Q: What does DFT (PBEsol) give for Li in Im-3m?
A: The average volume per atom is 19.8 Å³ per atom.
In experiments on it, the volume is 21.61 Å³/atom (293 K, diffraction).

Task: estimate the MACE-MPA-0 (machine-learned potential) result for hexagonal RuTaN$_{2}$ in #174 (at 1.5 GPa).
Answer: average volume per atom 10.8 Å³ per atom

Q: What does DFT (r2SCAN) give for monoclinic ordered Si$_{0.5}$Ge$_{2.5}$N$_{4}$ in #6?
A: The average volume per atom is 12.0 Å³ per atom.

Task: estimate the MACE-MPA-0 (machine-learned potential) result for tetragonal Al$_{2}$YLaO$_{6}$ in #121 (-3% uniaxial strain along [001]).
Answer: average volume per atom 10.7 Å³ per atom

Q: What does DFT (PBEsol) give for monoclinic MnSeTe in #14 (-1.2% uniaxial strain along [001])?
A: The average volume per atom is 19.3 Å³ per atom.

Task: estimate the MACE-MPA-0 (machine-learned potential) result for rhombohedral AlGaSe$_{3}$ in #148.
Answer: average volume per atom 22.0 Å³ per atom

Q: What does PET-OMAD-S (machine-learned potential) give for SrCu2Sb2 in P4/nmm (+0.5% biaxial strain in the (001) plane)?
A: The average volume per atom is 21.9 Å³ per atom.

Task: estimate the GFN1-xTB (tight binding) result for rhombohedral MoW$_{6}$ in #148 (+3% biaxial strain in the (0001) plane).
Answer: average volume per atom 18.0 Å³ per atom

Q: What does MACE-MPA-0 (machine-learned potential) give for hexagonal InCoNi in #194?
A: The average volume per atom is 14.1 Å³ per atom.

Q: What does rev-vdW-DF2 give for rhombohedral ZnCd$_{3}$SSe$_{3}$ in #160?
A: The average volume per atom is 27.0 Å³ per atom.

Q: What does DFT (r2SCAN) give for ZrTaTi2Ge2Si6 in C2, #5?
A: The average volume per atom is 15.2 Å³ per atom.

Q: What does DFT (PBEsol) give for Ag6GaSn in Pmm2 (+1.5% biaxial strain in the (001) plane)?
A: The average volume per atom is 17.5 Å³ per atom.

Task: estimate the TPSS result for WC-type niobium(III) nitride.
Answer: average volume per atom 10.9 Å³ per atom
In the lab, it shows a volume of 10.44 Å³/atom (diffraction).

Q: What does PET-OMat-S (machine-learned potential) give for Zn7S4Se3 in R3m (+0.75% biaxial strain in the (0001) plane)?
A: The average volume per atom is 21.9 Å³ per atom.

Q: What does SevenNet-l3i5 (machine-learned potential) give for tetragonal hafnium germanate in #109?
A: The average volume per atom is 11.3 Å³ per atom.
When HfGeO4 (I41/a) is measured, the volume is 10.34 Å³/atom (diffraction).

Task: estimate the DFT (PBEsol) result for rhombohedral GaAl$_{3}$As$_{3}$Bi in #160.
Answer: average volume per atom 24.9 Å³ per atom

Task: estimate the PET-OMAD-S (machine-learned potential) result for tetragonal AgNb in #123.
Answer: average volume per atom 16.8 Å³ per atom

Task: estimate the PET-OMat-S (machine-learned potential) result for rhombohedral Ga$_{2}$NP in #160.
Answer: average volume per atom 16.1 Å³ per atom

Q: What does MACE-MPA-0 (machine-learned potential) give for Ni4Bi3Sb in P-6m2?
A: The average volume per atom is 19.4 Å³ per atom.

Q: What does rev-vdW-DF2 give for trigonal Ge$_{2}$Ti$_{2}$Te$_{5}$ in #164 (-0.75% biaxial strain in the (11-20) plane)?
A: The average volume per atom is 25.6 Å³ per atom.

Q: What does PET-OMat-S (machine-learned potential) give for Ti2TaWAl8 in Imm2 (+1.5% uniaxial strain along [100])?
A: The average volume per atom is 15.9 Å³ per atom.

Task: estimate the PBE+D3(BJ) result for simple cubic elemental selenium (at 4.5 GPa).
Answer: average volume per atom 20.6 Å³ per atom
When Se (P21/c) at ambient pressure is measured, the volume is 29.25 Å³/atom (150 K, diffraction).

Task: estimate the PET-OMat-S (machine-learned potential) result for rhombohedral Ti$_{2}$LaPbO$_{6}$ in #155.
Answer: average volume per atom 12.5 Å³ per atom

Q: What does PET-MAD-S 1.6 (machine-learned potential) give for hexagonal ordered Hf$_{0.5}$Zr$_{0.5}$N in #187?
A: The average volume per atom is 11.8 Å³ per atom.